Computed values

When demicheleite-(Br) (bismuth thiobromide) (Pnma) is calculated with PBE+D3, the volume is 28 Å³ per atom. In the lab, it shows a volume of 26.00 Å³/atom (diffraction).
We ran rev-vdW-DF2 on SSe7Ti3W (P3m1) and found that its density is 5.957 g/cm³, its mean distance to the nearest neighbour is 2.540 Å, its lattice constant a is 3.410 Å, its lattice constant c is 25.26 Å and its mean distance from the Ti site to its 6 nearest neighbours is 2.541 Å.
When ordered Ge0.25Si0.75O2 (C2) is calculated with optB88-vdW, the volume is 14 Å³ per atom.
We ran LDA on ZrPtS4 (P2/m) (-1% uniaxial strain along [010]) and found that its theoretical smallest direct gap is 0.705 eV.
When SiO2 (I4/mmm) is calculated with PBE, the volume is 18 Å³ per atom. Measurements on SiO2 (P3121) find a volume of 12.62 Å³/atom (diffraction).
We ran LDA on ordered MoSe1.5Te0.5 (P3m1) (+1.5% biaxial strain in the (0001) plane, other dimensions held) (remark: doubtful) and found that its mean electron mass is 0.67 electron masses.
We ran PET-MAD-S 1.6+D3(BJ) (machine-learned potential) on O1-NiO2 (P-3m1) (+1% biaxial strain in the (0001) plane) and found that its volume is 10 Å³ per atom.
We ran PBE on Sr2PH (P3m1) and found that its energy of formation is -0.8 eV per atom.
When SSeSn (P2/m) (+3% uniaxial strain along [001]) is calculated with PBE+D3(BJ), the volume is 24 Å³ per atom.
We ran PBEsol on NbSi2V (Immm) and found that its volume is 14 Å³ per atom.
When AsCa2K2P (P4mm) is calculated with PBE (remark: without LO-TO splitting), the top optical phonon is 234 cm⁻¹.
When wurtzite boron monophosphide is calculated with MACE-MPA-0 (machine-learned potential) (remark: without LO-TO splitting), the top optical phonon is 510 cm⁻¹. As measured, BP (zinc blende, F-43m) has a highest zone-centre phonon of 794 cm⁻¹ (300 K, Raman scattering).
We ran SevenNet-0+D3(BJ) (machine-learned potential) on ordered GaSe0.75S0.25 (P3m1) and found that its energy of formation is -0.6 eV per atom.
We ran SevenNet-0 (machine-learned potential) on FeMn6Ni7 (P4/mmm) (remark: doubtful: it relaxed to a cell whose proportions differ from the given one's by over 8%) and found that its volume is 12 Å³ per atom.
We ran LDA on Ge2Si3Sn (P3m1) (+2.25% uniaxial strain along [1-100]) and found that its volume is 23 Å³ per atom.
When PbMgSeTe (P3m1) (at 4.5 GPa) is calculated with GW (G0W0 from PBE), the theoretical band gap is 1.0 eV.
When CrNiAs2Se6 (C2) (at 2 GPa) is calculated with rev-vdW-DF2, the net moment is 0.2 μB per atom.
When La2Sc2Si3 (P-6m2) is calculated with PBEsol, the energy of formation is -0.3 eV per atom.
When CrHfN3Nb (P3m1) (-1% uniaxial strain along [0001]) is calculated with SevenNet-l3i5 (machine-learned potential), the volume is 10 Å³ per atom.
When AgC2ZnZr (I-4m2) (-0.8% biaxial strain in the (001) plane) is calculated with PBE, the density of states within about 0.2 eV of the Fermi level is 0.437 states/eV per atom, the energy relative to the unstrained cell is 1.462 meV/atom and the mean in-plane stress, positive in tension is -1.563 GPa.
We ran r²SCAN on a free-standing 2D crystal of gallium monoselenide (on the lattice of GaS) and found that its ionization potential is 6.1 eV.
When SrInBi (P63/mmc) is calculated with PET-OMAD-S (machine-learned potential), the lowest optical phonon at the zone centre (negative if imaginary) is -32.47 cm⁻¹.
We ran GFN1-xTB (tight binding) on rock salt indium monoarsenide and found that its volume is 20 Å³ per atom. Experimentally, InAs (F-43m) has a volume of 27.79 Å³/atom (diffraction).
We ran r²SCAN on cubic Laves phase HfMo2 (+0.5% uniaxial strain along [110]) and found that its density of states within about 0.2 eV of the Fermi level is 0.489 states/eV per atom, its energy relative to the unstrained cell is 0.266 meV/atom and its uniaxial stress, positive in tension is 1.016 GPa.
When wurtzite aluminum monophosphide (P63mc) (+2% uniaxial strain along [1-100], other dimensions held) is calculated with BLYP, the theoretical smallest direct gap is 2.155 eV. Measurements on unstrained AlP (zincblende, F-43m) find a smallest direct gap of 3.63 eV (4 K, optical).
When a free-standing 2D crystal of vanadium(IV) sulfide (+0.8% biaxial strain in its plane) is calculated with r²SCAN (remark: doubtful: a missing or small moment may come from starting with too little spin, or none), the density of states within about 0.2 eV of the Fermi level is 0.799 states/eV per atom, the energy relative to the unstrained cell is 1.302 meV/atom and the mean in-plane stress, positive in tension is 0.905 N/m.
We ran PBEsol on PbTe2Zn (I4/mcm) and found that its lattice constant a is 7.865 Å, its lattice constant c is 6.993 Å, its density is 8.103 g/cm³, its mean distance to the nearest neighbour is 2.850 Å, its shortest distance from Zn to its first shell of neighbours is 2.676 Å and its longest distance from Zn to its first shell of neighbours is 2.676 Å.
We ran rev-vdW-DF2 on alpha-SnO (P4/nmm) and found that its lattice constant a is 3.846 Å, its lattice constant c is 4.845 Å, its density is 6.244 g/cm³ and its mean distance to the nearest neighbour is 2.246 Å. Experiment gives it a = 3.793 Å (litharge type (B10)) and a density of 6.446 g/cm³ (tetragonal).
We ran LDA on PbHgSTe (Pmm2) and found that its elastic Debye temperature is 157.1 K.
We ran PBEsol on GaInPSb (R3m) and found that its lowest optical phonon at the zone centre (negative if imaginary) is 46.67 cm⁻¹.
When β-NaFeO2-type zinc germanium dinitride (+2% biaxial strain in the (001) plane, other dimensions held) is calculated with HSE06@PBE, the theoretical smallest direct gap is 2.736 eV. Measurements on unstrained ZnGeN2 (beta-NaFeO2-type orthorhombic, Pna21) find a band gap of 3.4 eV (powder, UV-vis diffuse reflectance).
We ran SCAN on N3Nb2Zr (P-3m1) and found that its density of states within about 0.2 eV of the Fermi level is 0.426 states/eV per atom.